Calculated properties

Within DFT (PBEsol), ScRuCoP2 in I-4m2 is found to have a cell volume per atom of 13.4 A^3/atom.

KRhSe2 in P-3m1 was studied in DFT (PBEsol), where its cell volume per atom equals 22.6 A^3/atom.

Within DFT-LDA, Ba₃AsClBr₂ in P4/mmm is found to have a cell volume per atom of 37.3 A^3/atom.

Within r2SCAN meta-GGA, Zr2Si2TeSe in P4mm is found to have a cell volume per atom of 21.1 A^3/atom.

LaNi₄In₆ in I4̄2m was studied in DFT (PBEsol), where its cell volume per atom equals 19.1 A^3/atom.

Within HSE06 hybrid DFT, MgPbSe₂ in C2/m is found to have a cell volume per atom of 25.2 A^3/atom.

Within PBEsol+D3, InBPSb in P3m1 is found to have a cell volume per atom of 21.4 A^3/atom.

Ba₂CaMgPt₄Ga₄ in C2/m was studied in MACE-MPA-0 (machine-learned potential), where its cell volume per atom equals 22.8 A^3/atom.

Within HSE06 hybrid DFT, SrRh₅P₂ in Immm is found to have a cell volume per atom of 15.7 A^3/atom.

MgZn2Se2Te in Cmc21 was studied in r2SCAN meta-GGA, where its cell volume per atom equals 25.8 A^3/atom.

Within SevenNet-0 (machine-learned potential), HfMn₂ in P6₃/mmc is found to have a cell volume per atom of 14.1 A^3/atom. When it is measured, the volume is 14.79 Å³/atom (diffraction).

Within r2SCAN meta-GGA, Rh2B in Pnnm is found to have a cell volume per atom of 11.9 A^3/atom.